HSE03 run on tau-manganese aluminum (P4/mmm), -2.4% (110) biaxial strain finished: net magnetization = 1.8 Bohr magnetons per atom
DFT-HSE06 run on VPt3 (Pm-3m), +2% [111] uniaxial strain (remark: doubtful) finished: net magnetization = 0.3 Bohr magnetons per atom; vs measured: unstrained VPt3 (Pm-3m): saturation moment per atom = 0.025 μB (4.2 K, high-field magnetization to 150 kOe)
DFT-PBEsol run on Co2Pt2IrAl (P4mm), using the Co2Pt2NiAl cell parameters finished: net magnetization = 0.5 Bohr magnetons per atom
DFT-PBEsol run on manganese fluorotitanate (MnTiF6) (Fm-3m), +2% [111] uniaxial strain, lateral dimensions fixed finished: net magnetization = 0.6 Bohr magnetons per atom
vdW-DF-cx run on YCo2P2 (I4/mmm), -1.6% biaxial strain in the (100) plane finished: net magnetization = 0.3 Bohr magnetons per atom
DFT-r2SCAN run on MnCuN (P4/nmm), at 12 GPa finished: net magnetization = 1.1 Bohr magnetons per atom
r2SCAN+rVV10 run on Ca2Co3Au (R-3m) finished: net magnetization = 0.7 Bohr magnetons per atom
DFT-r2SCAN run on Y2CrN3 (C2/m) finished: net magnetization = 0.0 Bohr magnetons per atom